Calculated properties

- ordered Ge0.5Si0.5 [R-3m, No. 166]: r2SCAN lattice thermal conductivity κ_a at 300 K from r2SCAN BTE calculations 71.29 W/mK, lattice thermal conductivity along the b axis at 300 K (BTE, r2SCAN) 71.29 W/mK, lattice thermal conductivity along the c axis at 300 K (BTE, r2SCAN) 55.41 W/mK, phonon mean free path at 50% cumulative lattice thermal conductivity at 300 K (BTE, r2SCAN) 228.1 nm, mean κ_lat at 300 K with no phonon–isotope scattering (r2SCAN phonon BTE) 75.66 W/mK, fractional four-phonon contribution to the inverse lifetime of heat-carrying phonons at 300 K from Boltzmann transport theory at the r2SCAN level 7.5 %
- MgAl10O16 [R3m, No. 160]: r2SCAN lattice thermal conductivity κ_a at 300 K from r2SCAN BTE calculations 26.04 W/mK, lattice thermal conductivity along the b axis at 300 K (BTE, r2SCAN) 26.04 W/mK, lattice thermal conductivity along the c axis at 300 K (BTE, r2SCAN) 25.18 W/mK, phonon mean free path at 50% cumulative lattice thermal conductivity at 300 K (BTE, r2SCAN) 99.9 nm, mean κ_lat at 300 K with no phonon–isotope scattering (r2SCAN phonon BTE) 25.82 W/mK, fractional four-phonon contribution to the inverse lifetime of heat-carrying phonons at 300 K from Boltzmann transport theory at the r2SCAN level 2.2 %
- CsRbCdSnTe4 [I222, No. 23]: r2SCAN+rVV10 lattice thermal conductivity κ_a at 300 K from r2SCAN BTE calculations 0.64 W/mK, lattice thermal conductivity along the b axis at 300 K (BTE, r2SCAN) 0.65 W/mK, lattice thermal conductivity along the c axis at 300 K (BTE, r2SCAN) 1.22 W/mK, phonon mean free path at 50% cumulative lattice thermal conductivity at 300 K (BTE, r2SCAN) 16.2 nm, mean κ_lat at 300 K with no phonon–isotope scattering (r2SCAN phonon BTE) 0.84 W/mK, fractional four-phonon contribution to the inverse lifetime of heat-carrying phonons at 300 K from Boltzmann transport theory at the r2SCAN level 9.9 %
- 3R-MoS2 [R3m, No. 160]: r2SCAN+rVV10 lattice thermal conductivity κ_a at 300 K from r2SCAN BTE calculations 100.31 W/mK, lattice thermal conductivity along the b axis at 300 K (BTE, r2SCAN) 100.31 W/mK, lattice thermal conductivity along the c axis at 300 K (BTE, r2SCAN) 3.15 W/mK, phonon mean free path at 50% cumulative lattice thermal conductivity at 300 K (BTE, r2SCAN) 149.6 nm, mean κ_lat at 300 K with no phonon–isotope scattering (r2SCAN phonon BTE) 80.29 W/mK, fractional four-phonon contribution to the inverse lifetime of heat-carrying phonons at 300 K from Boltzmann transport theory at the r2SCAN level 2.0 % [expt.: MoS2 (P63/mmc): thermal conductivity 50 W/(m K) (in the basal plane, bulk), thermal conductivity 4 W/(m K) (along c, bulk)]
- ZnBeTe2 [P-4m2]: r2SCAN+rVV10 lattice thermal conductivity κ_a at 300 K from r2SCAN BTE calculations 22.65 W/mK, lattice thermal conductivity along the b axis at 300 K (BTE, r2SCAN) 22.65 W/mK, lattice thermal conductivity along the c axis at 300 K (BTE, r2SCAN) 18.86 W/mK, phonon mean free path at 50% cumulative lattice thermal conductivity at 300 K (BTE, r2SCAN) 119.4 nm, mean κ_lat at 300 K with no phonon–isotope scattering (r2SCAN phonon BTE) 23.41 W/mK, fractional four-phonon contribution to the inverse lifetime of heat-carrying phonons at 300 K from Boltzmann transport theory at the r2SCAN level 11.6 %
- Cs8AuTl6In5 [C2/c, No. 15]: r2SCAN+rVV10 lattice thermal conductivity κ_a at 300 K from r2SCAN BTE calculations 0.20 W/mK, lattice thermal conductivity along the b axis at 300 K (BTE, r2SCAN) 0.21 W/mK, lattice thermal conductivity along the c axis at 300 K (BTE, r2SCAN) 0.21 W/mK, phonon mean free path at 50% cumulative lattice thermal conductivity at 300 K (BTE, r2SCAN) 20.8 nm, mean κ_lat at 300 K with no phonon–isotope scattering (r2SCAN phonon BTE) 0.21 W/mK, fractional four-phonon contribution to the inverse lifetime of heat-carrying phonons at 300 K from Boltzmann transport theory at the r2SCAN level 11.5 %
- TlAcO3 [P21/m, No. 11]: r2SCAN lattice thermal conductivity κ_a at 300 K from r2SCAN BTE calculations 4.80 W/mK, lattice thermal conductivity along the b axis at 300 K (BTE, r2SCAN) 6.77 W/mK, lattice thermal conductivity along the c axis at 300 K (BTE, r2SCAN) 5.59 W/mK, phonon mean free path at 50% cumulative lattice thermal conductivity at 300 K (BTE, r2SCAN) 81.7 nm, mean κ_lat at 300 K with no phonon–isotope scattering (r2SCAN phonon BTE) 5.64 W/mK, fractional four-phonon contribution to the inverse lifetime of heat-carrying phonons at 300 K from Boltzmann transport theory at the r2SCAN level 6.4 %
- 2H-WS2 [P63/mmc]: r2SCAN+rVV10 lattice thermal conductivity κ_a at 300 K from r2SCAN BTE calculations 201.54 W/mK, lattice thermal conductivity along the b axis at 300 K (BTE, r2SCAN) 201.54 W/mK, lattice thermal conductivity along the c axis at 300 K (BTE, r2SCAN) 3.85 W/mK, phonon mean free path at 50% cumulative lattice thermal conductivity at 300 K (BTE, r2SCAN) 370.6 nm, mean κ_lat at 300 K with no phonon–isotope scattering (r2SCAN phonon BTE) 185.25 W/mK, fractional four-phonon contribution to the inverse lifetime of heat-carrying phonons at 300 K from Boltzmann transport theory at the r2SCAN level 4.5 % [expt.: thermal conductivity 124 W/(m K) (in the basal plane, 295 K), thermal conductivity 2.9 W/(m K) (along c, 295 K, frequency-domain thermoreflectance)]
- Zr3SnO8 [P-43m, No. 215]: r2SCAN lattice thermal conductivity κ_a at 300 K from r2SCAN BTE calculations 4.17 W/mK, lattice thermal conductivity along the b axis at 300 K (BTE, r2SCAN) 4.17 W/mK, lattice thermal conductivity along the c axis at 300 K (BTE, r2SCAN) 4.17 W/mK, phonon mean free path at 50% cumulative lattice thermal conductivity at 300 K (BTE, r2SCAN) 6.3 nm, mean κ_lat at 300 K with no phonon–isotope scattering (r2SCAN phonon BTE) 4.19 W/mK, fractional four-phonon contribution to the inverse lifetime of heat-carrying phonons at 300 K from Boltzmann transport theory at the r2SCAN level 11.3 %
- La2Be2SiO7 [P21]: r2SCAN lattice thermal conductivity κ_a at 300 K from r2SCAN BTE calculations 3.51 W/mK, lattice thermal conductivity along the b axis at 300 K (BTE, r2SCAN) 4.23 W/mK, lattice thermal conductivity along the c axis at 300 K (BTE, r2SCAN) 3.93 W/mK, phonon mean free path at 50% cumulative lattice thermal conductivity at 300 K (BTE, r2SCAN) 58.7 nm, mean κ_lat at 300 K with no phonon–isotope scattering (r2SCAN phonon BTE) 3.90 W/mK, fractional four-phonon contribution to the inverse lifetime of heat-carrying phonons at 300 K from Boltzmann transport theory at the r2SCAN level 5.5 %
- K2Pd3Te4 [P6222]: r2SCAN lattice thermal conductivity κ_a at 300 K from r2SCAN BTE calculations 0.49 W/mK, lattice thermal conductivity along the b axis at 300 K (BTE, r2SCAN) 0.49 W/mK, lattice thermal conductivity along the c axis at 300 K (BTE, r2SCAN) 0.22 W/mK, phonon mean free path at 50% cumulative lattice thermal conductivity at 300 K (BTE, r2SCAN) 7.3 nm, mean κ_lat at 300 K with no phonon–isotope scattering (r2SCAN phonon BTE) 0.40 W/mK, fractional four-phonon contribution to the inverse lifetime of heat-carrying phonons at 300 K from Boltzmann transport theory at the r2SCAN level 17.0 %
- ordered Ga0.5Al1.5O3 [P-1, No. 2]: r2SCAN lattice thermal conductivity κ_a at 300 K from r2SCAN BTE calculations 19.74 W/mK, lattice thermal conductivity along the b axis at 300 K (BTE, r2SCAN) 24.33 W/mK, lattice thermal conductivity along the c axis at 300 K (BTE, r2SCAN) 22.40 W/mK, phonon mean free path at 50% cumulative lattice thermal conductivity at 300 K (BTE, r2SCAN) 95.7 nm, mean κ_lat at 300 K with no phonon–isotope scattering (r2SCAN phonon BTE) 22.39 W/mK, fractional four-phonon contribution to the inverse lifetime of heat-carrying phonons at 300 K from Boltzmann transport theory at the r2SCAN level 2.6 %
- 4H-AlN [P63mc, No. 186]: r2SCAN lattice thermal conductivity κ_a at 300 K from r2SCAN BTE calculations 259.65 W/mK, lattice thermal conductivity along the b axis at 300 K (BTE, r2SCAN) 259.65 W/mK, lattice thermal conductivity along the c axis at 300 K (BTE, r2SCAN) 203.41 W/mK, phonon mean free path at 50% cumulative lattice thermal conductivity at 300 K (BTE, r2SCAN) 185.2 nm, mean κ_lat at 300 K with no phonon–isotope scattering (r2SCAN phonon BTE) 241.20 W/mK, fractional four-phonon contribution to the inverse lifetime of heat-carrying phonons at 300 K from Boltzmann transport theory at the r2SCAN level 2.0 % [expt.: AlN (wurtzite, P63mc): thermal conductivity 180 W/(m K) (ceramic), thermal conductivity 2.5 W/(cm K) (single crystal, 300 K)]
- Cd2GeSiAs4 [I-4, No. 82]: r2SCAN+rVV10 lattice thermal conductivity κ_a at 300 K from r2SCAN BTE calculations 7.11 W/mK, lattice thermal conductivity along the b axis at 300 K (BTE, r2SCAN) 7.11 W/mK, lattice thermal conductivity along the c axis at 300 K (BTE, r2SCAN) 6.40 W/mK, phonon mean free path at 50% cumulative lattice thermal conductivity at 300 K (BTE, r2SCAN) 215.3 nm, mean κ_lat at 300 K with no phonon–isotope scattering (r2SCAN phonon BTE) 6.97 W/mK, fractional four-phonon contribution to the inverse lifetime of heat-carrying phonons at 300 K from Boltzmann transport theory at the r2SCAN level 14.8 %
- ordered InSb0.5P0.5 [I-42d, No. 122]: r2SCAN+rVV10 lattice thermal conductivity κ_a at 300 K from r2SCAN BTE calculations 13.57 W/mK, lattice thermal conductivity along the b axis at 300 K (BTE, r2SCAN) 13.57 W/mK, lattice thermal conductivity along the c axis at 300 K (BTE, r2SCAN) 12.81 W/mK, phonon mean free path at 50% cumulative lattice thermal conductivity at 300 K (BTE, r2SCAN) 387.4 nm, mean κ_lat at 300 K with no phonon–isotope scattering (r2SCAN phonon BTE) 13.36 W/mK, fractional four-phonon contribution to the inverse lifetime of heat-carrying phonons at 300 K from Boltzmann transport theory at the r2SCAN level 16.9 %
- Sr6ScAl(BO3)6 [R-3, No. 148]: r2SCAN lattice thermal conductivity κ_a at 300 K from r2SCAN BTE calculations 2.63 W/mK, lattice thermal conductivity along the b axis at 300 K (BTE, r2SCAN) 2.63 W/mK, lattice thermal conductivity along the c axis at 300 K (BTE, r2SCAN) 3.47 W/mK, phonon mean free path at 50% cumulative lattice thermal conductivity at 300 K (BTE, r2SCAN) 25.5 nm, mean κ_lat at 300 K with no phonon–isotope scattering (r2SCAN phonon BTE) 2.93 W/mK, fractional four-phonon contribution to the inverse lifetime of heat-carrying phonons at 300 K from Boltzmann transport theory at the r2SCAN level 5.9 %
- ZnGeTeO6 [P312, No. 149]: r2SCAN lattice thermal conductivity κ_a at 300 K from r2SCAN BTE calculations 8.93 W/mK, lattice thermal conductivity along the b axis at 300 K (BTE, r2SCAN) 8.93 W/mK, lattice thermal conductivity along the c axis at 300 K (BTE, r2SCAN) 5.48 W/mK, phonon mean free path at 50% cumulative lattice thermal conductivity at 300 K (BTE, r2SCAN) 26.8 nm, mean κ_lat at 300 K with no phonon–isotope scattering (r2SCAN phonon BTE) 7.92 W/mK, fractional four-phonon contribution to the inverse lifetime of heat-carrying phonons at 300 K from Boltzmann transport theory at the r2SCAN level 12.9 %
- MgAl2GeN4 [I-42m]: r2SCAN lattice thermal conductivity κ_a at 300 K from r2SCAN BTE calculations 93.58 W/mK, lattice thermal conductivity along the b axis at 300 K (BTE, r2SCAN) 93.58 W/mK, lattice thermal conductivity along the c axis at 300 K (BTE, r2SCAN) 89.98 W/mK, phonon mean free path at 50% cumulative lattice thermal conductivity at 300 K (BTE, r2SCAN) 192.2 nm, mean κ_lat at 300 K with no phonon–isotope scattering (r2SCAN phonon BTE) 104.70 W/mK, fractional four-phonon contribution to the inverse lifetime of heat-carrying phonons at 300 K from Boltzmann transport theory at the r2SCAN level 1.5 %
- h-BN: r2SCAN+rVV10 lattice thermal conductivity κ_a at 300 K from r2SCAN BTE calculations 286.99 W/mK, lattice thermal conductivity along the b axis at 300 K (BTE, r2SCAN) 286.99 W/mK, lattice thermal conductivity along the c axis at 300 K (BTE, r2SCAN) 6.62 W/mK, phonon mean free path at 50% cumulative lattice thermal conductivity at 300 K (BTE, r2SCAN) 73.4 nm, mean κ_lat at 300 K with no phonon–isotope scattering (r2SCAN phonon BTE) 246.42 W/mK, fractional four-phonon contribution to the inverse lifetime of heat-carrying phonons at 300 K from Boltzmann transport theory at the r2SCAN level 10.0 % [expt.: thermal conductivity 390 W/(m K) (hexagonal, in the basal plane, 298 K, bulk), thermal conductivity 2.9 W/(m K) (hexagonal (α-BN), along c)]
- ZnCo2O4 [R3m, No. 160]: r2SCAN (remark: without scattering by electrons or spins) lattice thermal conductivity κ_a at 300 K from r2SCAN BTE calculations 21.23 W/mK, lattice thermal conductivity along the b axis at 300 K (BTE, r2SCAN) 21.23 W/mK, lattice thermal conductivity along the c axis at 300 K (BTE, r2SCAN) 18.50 W/mK, mean κ_lat at 300 K with no phonon–isotope scattering (r2SCAN phonon BTE) 20.66 W/mK, LTC in the direction of easiest heat flow at 300 K from the phonon Boltzmann equation at the r2SCAN level 21.23 W/mK
- Be4B6O12S [R3c]: r2SCAN lattice thermal conductivity κ_a at 300 K from r2SCAN BTE calculations 4.59 W/mK, lattice thermal conductivity along the b axis at 300 K (BTE, r2SCAN) 4.59 W/mK, lattice thermal conductivity along the c axis at 300 K (BTE, r2SCAN) 5.22 W/mK, phonon mean free path at 50% cumulative lattice thermal conductivity at 300 K (BTE, r2SCAN) 15.8 nm, mean κ_lat at 300 K with no phonon–isotope scattering (r2SCAN phonon BTE) 4.83 W/mK, fractional four-phonon contribution to the inverse lifetime of heat-carrying phonons at 300 K from Boltzmann transport theory at the r2SCAN level 14.2 %
- TaCu3Po4 [Fmm2, No. 42]: r2SCAN lattice thermal conductivity κ_a at 300 K from r2SCAN BTE calculations 1.56 W/mK, lattice thermal conductivity along the b axis at 300 K (BTE, r2SCAN) 1.36 W/mK, lattice thermal conductivity along the c axis at 300 K (BTE, r2SCAN) 0.80 W/mK, phonon mean free path at 50% cumulative lattice thermal conductivity at 300 K (BTE, r2SCAN) 36.0 nm, mean κ_lat at 300 K with no phonon–isotope scattering (r2SCAN phonon BTE) 1.24 W/mK, fractional four-phonon contribution to the inverse lifetime of heat-carrying phonons at 300 K from Boltzmann transport theory at the r2SCAN level 14.9 %
- ordered CdSe0.25S0.75 [Pmn21, No. 31]: r2SCAN lattice thermal conductivity κ_a at 300 K from r2SCAN BTE calculations 7.76 W/mK, lattice thermal conductivity along the b axis at 300 K (BTE, r2SCAN) 7.77 W/mK, lattice thermal conductivity along the c axis at 300 K (BTE, r2SCAN) 8.37 W/mK, phonon mean free path at 50% cumulative lattice thermal conductivity at 300 K (BTE, r2SCAN) 238.1 nm, mean κ_lat at 300 K with no phonon–isotope scattering (r2SCAN phonon BTE) 8.14 W/mK, fractional four-phonon contribution to the inverse lifetime of heat-carrying phonons at 300 K from Boltzmann transport theory at the r2SCAN level 30.1 %
- wurtzite CdS [P63mc, No. 186]: r2SCAN+rVV10 lattice thermal conductivity κ_a at 300 K from r2SCAN BTE calculations 10.42 W/mK, lattice thermal conductivity along the b axis at 300 K (BTE, r2SCAN) 10.42 W/mK, lattice thermal conductivity along the c axis at 300 K (BTE, r2SCAN) 11.28 W/mK, phonon mean free path at 50% cumulative lattice thermal conductivity at 300 K (BTE, r2SCAN) 89.6 nm, mean κ_lat at 300 K with no phonon–isotope scattering (r2SCAN phonon BTE) 11.14 W/mK, fractional four-phonon contribution to the inverse lifetime of heat-carrying phonons at 300 K from Boltzmann transport theory at the r2SCAN level 38.0 % [expt.: thermal conductivity 14 W/(m K) (greenockite, in the basal plane), thermal conductivity 16 W/(m K) (greenockite, along c)]
- Cu2MgCr4S8 [R-3m, No. 166]: r2SCAN (remark: without scattering by spins) lattice thermal conductivity κ_a at 300 K from r2SCAN BTE calculations 2.64 W/mK, lattice thermal conductivity along the b axis at 300 K (BTE, r2SCAN) 2.64 W/mK, lattice thermal conductivity along the c axis at 300 K (BTE, r2SCAN) 2.82 W/mK, mean κ_lat at 300 K with no phonon–isotope scattering (r2SCAN phonon BTE) 2.72 W/mK, LTC in the direction of easiest heat flow at 300 K from the phonon Boltzmann equation at the r2SCAN level 2.82 W/mK
- InS [Pnnm, No. 58]: r2SCAN lattice thermal conductivity κ_a at 300 K from r2SCAN BTE calculations 3.08 W/mK, lattice thermal conductivity along the b axis at 300 K (BTE, r2SCAN) 6.49 W/mK, lattice thermal conductivity along the c axis at 300 K (BTE, r2SCAN) 8.80 W/mK, phonon mean free path at 50% cumulative lattice thermal conductivity at 300 K (BTE, r2SCAN) 91.8 nm, mean κ_lat at 300 K with no phonon–isotope scattering (r2SCAN phonon BTE) 6.14 W/mK, fractional four-phonon contribution to the inverse lifetime of heat-carrying phonons at 300 K from Boltzmann transport theory at the r2SCAN level 6.3 %
- Sr3Co(CN)3 [P63/m, No. 176]: r2SCAN lattice thermal conductivity κ_a at 300 K from r2SCAN BTE calculations 1.73 W/mK, lattice thermal conductivity along the b axis at 300 K (BTE, r2SCAN) 1.73 W/mK, lattice thermal conductivity along the c axis at 300 K (BTE, r2SCAN) 3.30 W/mK, phonon mean free path at 50% cumulative lattice thermal conductivity at 300 K (BTE, r2SCAN) 24.3 nm, mean κ_lat at 300 K with no phonon–isotope scattering (r2SCAN phonon BTE) 2.26 W/mK, fractional four-phonon contribution to the inverse lifetime of heat-carrying phonons at 300 K from Boltzmann transport theory at the r2SCAN level 30.7 %
- orthorhombic SnSe [Pnma, No. 62]: r2SCAN+rVV10 lattice thermal conductivity κ_a at 300 K from r2SCAN BTE calculations 0.94 W/mK, lattice thermal conductivity along the b axis at 300 K (BTE, r2SCAN) 2.88 W/mK, lattice thermal conductivity along the c axis at 300 K (BTE, r2SCAN) 1.43 W/mK, phonon mean free path at 50% cumulative lattice thermal conductivity at 300 K (BTE, r2SCAN) 13.3 nm, mean κ_lat at 300 K with no phonon–isotope scattering (r2SCAN phonon BTE) 1.79 W/mK, fractional four-phonon contribution to the inverse lifetime of heat-carrying phonons at 300 K from Boltzmann transport theory at the r2SCAN level 16.0 % [expt.: thermal conductivity 0.02 W/(cm K) (orthorhombic distorted rock salt, 300 K), thermal conductivity 1.7 W/(m K) (along c, 300 K, PPMS thermal transport option and laser flash)]
- CsInSi7Te12 [P1, No. 1]: r2SCAN lattice thermal conductivity κ_a at 300 K from r2SCAN BTE calculations 0.17 W/mK, lattice thermal conductivity along the b axis at 300 K (BTE, r2SCAN) 0.17 W/mK, lattice thermal conductivity along the c axis at 300 K (BTE, r2SCAN) 0.16 W/mK, phonon mean free path at 50% cumulative lattice thermal conductivity at 300 K (BTE, r2SCAN) 2.1 nm, mean κ_lat at 300 K with no phonon–isotope scattering (r2SCAN phonon BTE) 0.17 W/mK, fractional four-phonon contribution to the inverse lifetime of heat-carrying phonons at 300 K from Boltzmann transport theory at the r2SCAN level 30.8 %
- Bi4Ge3O12 [I-43d, No. 220]: r2SCAN lattice thermal conductivity κ_a at 300 K from r2SCAN BTE calculations 1.93 W/mK, lattice thermal conductivity along the b axis at 300 K (BTE, r2SCAN) 1.93 W/mK, lattice thermal conductivity along the c axis at 300 K (BTE, r2SCAN) 1.93 W/mK, phonon mean free path at 50% cumulative lattice thermal conductivity at 300 K (BTE, r2SCAN) 51.3 nm, mean κ_lat at 300 K with no phonon–isotope scattering (r2SCAN phonon BTE) 2.08 W/mK, fractional four-phonon contribution to the inverse lifetime of heat-carrying phonons at 300 K from Boltzmann transport theory at the r2SCAN level 12.5 % [expt.: thermal conductivity 2.59 W/(m K) (eulytine, single crystal, 300 K)]
- NbF4 [I4/mmm, No. 139]: r2SCAN+rVV10 (remark: without scattering by spins) lattice thermal conductivity κ_a at 300 K from r2SCAN BTE calculations 5.64 W/mK, lattice thermal conductivity along the b axis at 300 K (BTE, r2SCAN) 5.64 W/mK, lattice thermal conductivity along the c axis at 300 K (BTE, r2SCAN) 1.79 W/mK, mean κ_lat at 300 K with no phonon–isotope scattering (r2SCAN phonon BTE) 4.36 W/mK, largest principal value of the lattice thermal conductivity tensor at 300 K from r²SCAN with van der Waals interactions 5.6 W/mK
- Cs3Rb6Tl3Re12Te29Se [R3, No. 146]: r2SCAN+rVV10 lattice thermal conductivity κ_a at 300 K from r2SCAN BTE calculations 0.19 W/mK, lattice thermal conductivity along the b axis at 300 K (BTE, r2SCAN) 0.19 W/mK, lattice thermal conductivity along the c axis at 300 K (BTE, r2SCAN) 0.19 W/mK, phonon mean free path at 50% cumulative lattice thermal conductivity at 300 K (BTE, r2SCAN) 26.4 nm, mean κ_lat at 300 K with no phonon–isotope scattering (r2SCAN phonon BTE) 0.19 W/mK, fractional four-phonon contribution to the inverse lifetime of heat-carrying phonons at 300 K from Boltzmann transport theory at the r2SCAN level 18.0 %